r2SCAN+rVV10 gives BiCe2N (P4/nmm) a formation energy of -1.45 eV/atom. DFT-r2SCAN predicts that CsPt4Ge4 (I4/m) has a bulk modulus of 99 GPa. In experiments on GaAl2N3 (alloy, P63mc), the band gap is 4.87 eV (film, optical transmittance and reflectance). DD-r2SCANH with spin-orbit coupling predicts that GaAl2N3 (Cmc21) has a calculated band gap of 5.67 eV. DFT-HSE06 predicts that CdHfO3 (Pnma) has a calculated band gap of 4.06 eV. DFT-r2SCAN gives Rh5V2Si (P4/mmm) (remark: the magnetic order is undecided) a largest atomic moment of 0.38 μB, a magnetisation of 0.05 T, a size of the spin polarisation at Fermi level of 8 % and a lead of parallel spins over the best other order of 1 meV per magnetic atom. DFT-r2SCAN gives the (10-12) surface of Bi3Sr5 (P63/mcm) a surface energy of 0.52 J/m2. r2SCAN+rVV10 predicts that Ba2Cu2ThS5 (C2/m) has a formation energy of -1.83 eV/atom. r2SCAN+rVV10 predicts that the (001) surface of SnCdNa2Se4 (I-42m) has a surface energy of 0.44 J/m2.